Simulation summary

## Ge5NbSiTi2 in C2, No. 5, at 2 GPa
r2SCAN results
length of lattice vector a: 4.880 Å
unit-cell edge length b: 8.431 Å
lattice parameter c: 6.731 Å
density: 6.954 g/cm³
mean nearest-neighbour distance: 2.631 Å
minimum distance from Ge to its nearest neighbors: 2.607 Å

## zinc carbodiimide in I-42d, No. 122
PBEsol results
length of lattice vector a: 8.783 Å
lattice parameter c: 5.409 Å
density: 3.356 g/cm³
mean nearest-neighbour distance: 1.416 Å
lab value: a = 8.805, c = 5.433 Å (single crystal, 293 K, single-crystal X-ray diffraction)

## Al3Co3NbTa in P4mm, No. 99, -1% biaxial strain in the (001) plane
r2SCAN results
length of lattice vector a: 3.806 Å
lattice parameter c: 7.526 Å
density: 8.099 g/cm³
mean nearest-neighbour distance: 2.506 Å
minimum distance from Ta to its nearest neighbors: 2.419 Å
longest Ta bond length in the first coordination shell: 2.419 Å

## AlO6Y3 in R3, No. 146, at 9 GPa
r2SCAN results
length of lattice vector a: 5.485 Å
lattice parameter c: 13.72 Å
density: 5.431 g/cm³
mean nearest-neighbour distance: 1.993 Å
smallest separation between any aluminum atom and another atom: 1.897 Å

## SnReS4 in C2/m, at 2 GPa
r²SCAN+rVV10 results
remark: doubtful: the run may have ended in a false, metastable or unconverged electronic or spin state
length of lattice vector a: 12.37 Å
unit-cell edge length b: 3.381 Å
lattice parameter c: 6.432 Å
density: 6.107 g/cm³
mean nearest-neighbour distance: 2.410 Å
minimum distance from Re to its nearest neighbors: 2.356 Å

## PtTa2Te5Se in Cm
r²SCAN+rVV10 results
length of lattice vector a: 13.67 Å
unit-cell edge length b: 3.557 Å
lattice parameter c: 11.21 Å
density: 8.769 g/cm³
mean nearest-neighbour distance: 2.664 Å
β angle of the conventional unit cell: 117.7 °

## Co7Mo6 mu phase, at 4.5 GPa
PBEsol results
length of lattice vector a: 4.664 Å
lattice parameter c: 25.01 Å
density: 10.45 g/cm³
mean nearest-neighbour distance: 2.433 Å
minimum distance from Co to its nearest neighbors: 2.328 Å
longest Co bond length in the first coordination shell: 2.813 Å
lab value: Co7Mo6 (rhombohedral, R-3m) at ambient pressure: a = 4.762, c = 25.617 Å (X-ray diffraction)

## C10Br22 in P-1
r²SCAN+D3(BJ) results
length of lattice vector a: 6.522 Å
unit-cell edge length b: 6.664 Å
lattice parameter c: 19.92 Å
density: 3.893 g/cm³
mean nearest-neighbour distance: 1.799 Å
minimum distance from C to its nearest neighbors: 1.339 Å